DFT results

r2SCAN+rVV10 gives GaSn6Te8 (R-3) a volume per atom of 33.0 Å³ per atom.
In experiments on SrAg5 (P6/mmm), the volume is 21.29 Å³/atom (diffraction). r2SCAN+rVV10 gives SrAg5 (P6/mmm) a volume per atom of 21.2 Å³ per atom.
When YCrB4 (Pbam) is measured, the volume is 9.87 Å³/atom (diffraction). r²SCAN gives YCrB4 (Pbam) a volume per atom of 9.8 Å³ per atom.
r2SCAN+rVV10 predicts that Tl4SiS4 (Cc) has a volume per atom of 26.9 Å³ per atom.
r²SCAN gives ReGa2 (Fddd) a volume per atom of 14.5 Å³ per atom.
Experiment gives Y2Si2O7 (C2/m) a volume of 12.91 Å³/atom (100 K, diffraction). r²SCAN predicts that yttrium disilicate (P21/c) has a volume per atom of 13.0 Å³ per atom.
HSEsol predicts that Cd2Sn2As3P (C2) has a volume per atom of 26.8 Å³ per atom.
r²SCAN gives PrPd2PtB (P4mm) a volume per atom of 16.6 Å³ per atom.